Computed values

Calculations on Ba₂IrNiO₆ (Fm3̄m) (+3% biaxial strain in the (001) plane, other dimensions held) with HSE yield a min. optical phonon freq. at Γ (imag. as negative) of 100.7 1/cm.
Calculations on Au₃NbTe₄ (P4̄3m) with PET-MAD-S 1.6 (machine-learned potential) yield a min. optical phonon freq. at Γ (imag. as negative) of 28.01 1/cm, an average κL at 300 K of 2.016 W m-1 K-1 and a mean κ_lat of the monoisotopic crystal at T = 300 K of 2.022 W m-1 K-1.
Calculations on Mn₂CoSn (F4̄3m) (-1.2% uniaxial strain along [111]) with r²SCAN yield a net spin moment of 2.2 Bohr magnetons per atom. In experiments on unstrained Mn2CoSn (F-43m), the saturation moment per atom is 0.745 μB (polycrystal, 5 K, SQUID).
Calculations on MgZrF6 (Fm-3m) with GGA-PBEsol yield a cell volume per atom of 16 Å³/atom.
Calculations on iron platinum (Pmma) with HSE yield a cell volume per atom of 14 Å³/atom. Experiment gives FePt (P4/mmm) a volume of 13.80 Å³/atom (diffraction).
Calculations on K₂LiSb (F4̄3m) with HSE yield a min. optical phonon freq. at Γ (imag. as negative) of 89.03 1/cm.
With HSE, we obtain for KNaCdSnS₄ (I4̄) a lattice constant a of 6.952 Å, a c of 9.078 Å, a ρ of 3.190 g/cm^3 and a ⟨dNN⟩ of 2.565 Å.
With PBEsol+DMFT, we obtain for Co₂SiGe₂ (P3̄m1) a highest long-lived on-site d-electron moment in the paramagnetic (PM) phase of 0.085 μ_B, a max. instantaneous d moment of 1.323 μ_B and an effective mass enhancement of 1.211.
With PET-MAD-S 1.6 (machine-learned potential), we obtain for ordered HgS₀.₇₅Te₀.₂₅ (Amm2) an arithmetic mean of the Voigt and Reuss shear moduli of 12.61 GPa, a Young's modulus (Voigt–Reuss–Hill average) of 34.83 GPa, a VRH Poisson's ratio of 0.381, an aggregate compressional wave velocity VP of 2.955 km/s, a polycrystalline shear wave velocity of 1.296 km/s and a Debye temperature derived from elastic moduli of 142.9 K.
Calculations on Pt₃Rh (Pm3̄m) (at 4 GPa) with r²SCAN yield a min. optical phonon freq. at Γ (imag. as negative) of 130.7 1/cm.
Calculations on AsSe₂ (C2/m) with HSE06+D3(BJ) yield a computed energy band gap of 1.0 eV.
Calculations on Cu₂ScInS₃Te (P1) with GGA-PBEsol yield an electron effective mass m* of 0.25 m_0.
With optB88-vdW, we obtain for ordered Mg₀.₇₅Cd₀.₂₅S₀.₇₅Se₀.₂₅ (Cm) an electron effective mass m* of 0.22 m_0.
With r²SCAN, we obtain for NaAgGa₂Te₄ (I4̄) a formation energy of -0.5 eV per atom.
Calculations on vanadium diarsenide (P6₄22) with HSE yield a computed energy band gap of 0.0 eV.
With HSE, we obtain for cubic perovskite strontium metasilicate (at 5 GPa) a cell volume per atom of 10 Å³/atom. In experiments on SrSiO3 (C2/c) at ambient pressure, the volume is 14.87 Å³/atom (293 K, diffraction).